## Pt2Si3 [P6_3/mmc], +1% biaxial strain parallel to (10-10)
r²SCAN results
cell volume per atom: 16.0 Å3/atom

## C36H32O4 [P-1], at 1 gigapascals
r²SCAN+D3(BJ) results
cell volume per atom: 8.5 Å3/atom
measured: C36H32O4 (P-1) at ambient pressure: volume 9.75 Å³/atom (293 K, diffraction)

## tin dioxide [R-3m]
rev-vdW-DF2 results
cell volume per atom: 13.4 Å3/atom
measured: SnO2 (P42/mnm): volume 11.91 Å³/atom (diffraction)

## Hf5C4S [R-3m]
r²SCAN results
cell volume per atom: 13.5 Å3/atom

## BeCu2ZrS4 [C2]
r²SCAN results
cell volume per atom: 18.5 Å3/atom

## Ti2Nb2IrCu [P4/mmm]
PET-MAD-S 1.6 (machine-learned potential) results
cell volume per atom: 15.9 Å3/atom

## Ga6AlN2P5 [Cm]
GGA-PBEsol results
cell volume per atom: 17.2 Å3/atom

## Y5Cu4Ga [P4/mmm], uniaxial strain ε = +2.4% along [001]
r²SCAN results
cell volume per atom: 21.4 Å3/atom

## Mg2Hg2ZnTe5 [R3m]
HSE results
cell volume per atom: 33.4 Å3/atom

## LuBiO2 [R-3m]
GGA-PBEsol results
cell volume per atom: 17.3 Å3/atom

## Ag2SnSbSe4 [P2/m], -1.2% biaxial strain parallel to (001)
r²SCAN results
cell volume per atom: 23.2 Å3/atom

## Ba2IrO4 [I4/mmm], +2% biaxial strain in the (001) plane
HISS+SOC results
cell volume per atom: 15.5 Å3/atom

## Hf4AuGeC2 [P-6m2], +3% biaxial strain parallel to (0001)
r²SCAN results
cell volume per atom: 16.7 Å3/atom

## BiAsS [Pnma]
PET-OMAD-S (machine-learned potential) results
cell volume per atom: 23.6 Å3/atom

## Sc6BC [P2/m], -1.6% biaxial strain in the (001) plane
PET-MAD-S 1.6 (machine-learned potential) results
cell volume per atom: 20.0 Å3/atom

## CdZnSSe [P6_3mc], -2% biaxial strain parallel to (10-10)
r²SCAN results
cell volume per atom: 23.6 Å3/atom

## C6H8N2S2 [P21/c], at 4.5 GPa
r²SCAN+D3(BJ)-ATM results
cell volume per atom: 8.7 Å3/atom

## RbZn4As3 [P4/mmm], +0.5% biaxial strain in the (001) plane
MACE-MPA-0 (machine-learned potential) results
cell volume per atom: 23.6 Å3/atom
measured: unstrained RbZn4As3 (P4/mmm): volume 22.52 Å³/atom (200 K, diffraction)

## PbZn3Se4 [R3m]
PET-OMAD-S (machine-learned potential) results
cell volume per atom: 25.5 Å3/atom

## CoAuCuBi3 [P-3m1], at 1.5 gigapascals
GGA-PBEsol results
cell volume per atom: 21.0 Å3/atom

## FePdS2 [P-6m2]
DFT-LDA results
remark: doubtful
cell volume per atom: 14.2 Å3/atom

## ordered NiSi0.5Ge0.5 [Fm-3m]
DFT-LDA results
cell volume per atom: 11.5 Å3/atom

## Ca2Li2STeF2 [P4mm]
vdW-DF3-opt1 results
cell volume per atom: 17.3 Å3/atom

## HfRh5 [Cmmm], +1% biaxial strain parallel to (001)
HSE12s results
cell volume per atom: 14.5 Å3/atom

## TiGa7 [Fm-3m], +1% biaxial strain parallel to (001)
HSE results
cell volume per atom: 17.0 Å3/atom

## NiCu9 [Cm], uniaxial strain ε = -1% along [001]
MEAM (force field) results
cell volume per atom: 11.7 Å3/atom

## WTi2S2Se4 [P3m1], -1% biaxial strain parallel to (0001)
GFN1-xTB (tight binding) results
remark: doubtful: it relaxed to a cell whose proportions differ from the given one's by over 8%
cell volume per atom: 18.2 Å3/atom

## GeSb2Se2Te2 [R-3m]
r²SCAN results
cell volume per atom: 26.8 Å3/atom

## copper monosulfide [C2/m]
MACE-MPA-0 (machine-learned potential) results
cell volume per atom: 16.3 Å3/atom
measured: CuS (P63/mmc): volume 16.96 Å³/atom (295 K, diffraction)

## HfSi4C4Sn [Cm], +1.5% biaxial strain parallel to (001)
GGA-PBEsol results
cell volume per atom: 13.9 Å3/atom

## Ca2CrO4 [I4/mmm]
MACE-MPA-0 (machine-learned potential) results
cell volume per atom: 12.2 Å3/atom

## lanthanum nickel borocarbide [I4/mmm]
PET-OMat-S (machine-learned potential) results
cell volume per atom: 11.7 Å3/atom